alpha-germanium telluride (space group R3m, no. 160), (0001) in-plane biaxial strain of -0.5%
functional: mBEEF
elastic strain energy: 0.050 meV per atom
mean biaxial stress (tension positive): -0.433 GPa

tetragonal WO3 (space group P4/ncc), -3% uniaxial strain along [110]
functional: r2SCAN meta-GGA
calculated minimum direct energy gap: 1.693 eV
experiment: unstrained WO3 (P21/c): smallest direct gap 3.5 eV (direct optical gap, photoelectrochemical)

Mg4CdO5 (space group C2/m), on the lattice of Mg4ZnO5
functional: r2SCAN meta-GGA
calculated minimum direct energy gap: 4.515 eV

10H-silicon carbide (space group P3m1, no. 156), external pressure of 4 GPa
functional: DFT (PBEsol)
V/N: 10 Å³/atom
experiment: SiC (P3m1) at ambient pressure: volume 10.34 Å³/atom (diffraction)

V3W (space group Fm-3m, no. 225)
functional: r2SCAN meta-GGA
room-temperature resistivity: 15 μΩ-cm

Ga3Al2P2Sb3 (space group R3m), on the lattice of Ga3Al2As2Sb3
functional: HSE06 hybrid DFT
calculated minimum direct energy gap: 0.660 eV

K2CO3 (space group P63/mcm)
functional: HSE06 hybrid DFT
D_calc: 2.503 g/cc
average nearest-neighbour interatomic distance: 1.788 Å
cell parameter a: 5.529 Å
unit-cell parameter c: 6.925 Å
mean distance between the potassium site and the 6 closest atoms: 2.777 Å
experiment: K2CO3 (monoclinic, P21/c): density 2.428 g/cm³

Sr2PbO4 (space group P21/m), on the lattice of Sr2GeO4
functional: r2SCAN meta-GGA
lowest zone-center optical phonon frequency (negative if imaginary): -154.6 cm-1
average high-frequency dielectric constant: 3.847
zero-frequency electronic refractive index (directional average): 1.961

TaNi5 (space group C2/m, no. 12)
functional: MACE-MPA-0 (machine-learned potential)
ΔH_f: -0.2 eV/atom

FeCo2In3Ga (space group C2/m, no. 12)
functional: DFT (PBEsol)
remark: doubtful
total magnetic moment per atom: 0.0 μ_B/atom

BeCdSnSiP4 (space group I-4, no. 82)
functional: r2SCAN meta-GGA
V/N: 21 Å³/atom

Na2HgSiS4 (space group I-42m, no. 121)
functional: MACE-MPA-0 (machine-learned potential)
elastic constant C44: 5.64 GPa
Hill-averaged Poisson ratio: 0.391

SrMg2As2 (space group P-3m1, no. 164)
functional: GW (G0W0 from PBEsol)
calculated energy band gap: 1.9 eV

MgCdS2 (space group Pmmn, no. 59)
functional: PBE0
calculated minimum direct energy gap: 3.275 eV

antimony pentoxide (space group Fdd2, no. 43), (001) in-plane biaxial strain of +2%
functional: CAM-B3LYP+SOC
calculated energy band gap: 5.4 eV
experiment: Sb2O5 (phase not stated): band gap 3.0 eV (anodic passive film on the metal)

LaAu2GeSi (space group I4mm, no. 107)
functional: SevenNet-l3i5 (machine-learned potential)
K_0: 94 GPa

Mn2FeGa (space group F-43m), -3% biaxial strain in the (001) plane
functional: r2SCAN meta-GGA
remark: doubtful; without LO-TO splitting
highest phonon wavenumber at q = 0 (without LO–TO splitting): 288 cm-1

Nb3Te2 (space group I4/mmm, no. 139), under biaxial strain of +2% in the (001) plane, other dimensions fixed
functional: DFT-LDA
calculated energy band gap: 0.0 eV

Hf6CNO (space group P312, no. 149)
functional: HISS
average DOS within approximately ±0.4 eV of the Fermi level: 0.489 states/eV per atom
ΔH_mix relative to Hf6N2O (P-31m) and Hf6C2O (P-31m): 0.538 meV per atom

davemaoite (calcium metasilicate) (space group Pm-3m, no. 221), (110) in-plane biaxial strain of +1.5%
functional: HSE06 hybrid DFT
remark: without LO-TO splitting
highest phonon wavenumber at q = 0 (without LO–TO splitting): 729 cm-1

CdHgZn2Te4 (space group Cm, no. 8), uniaxial [100] strain of +2%, laterally clamped
functional: r2SCAN meta-GGA
calculated energy band gap: 0.7 eV

ZrGaAl2 (space group I4/mmm, no. 139)
functional: DFT-LDA
average DOS within approximately ±0.2 eV of the Fermi level: 0.309 states/eV per atom
average band velocity magnitude at E_F: 6.596 10⁵ m/s

In2Ga3As2Sb3 (space group R3m, no. 160), under biaxial strain of +1% in the (10-10) plane, other dimensions fixed
functional: PET-OMAD-S (machine-learned potential)
lowest zone-center optical phonon frequency (negative if imaginary): 28.71 cm-1

D022 TaPt3 (space group I4/mmm, no. 139)
functional: DFT (PBEsol)
Debye temperature Θ_D from the average sound velocity: 330.4 K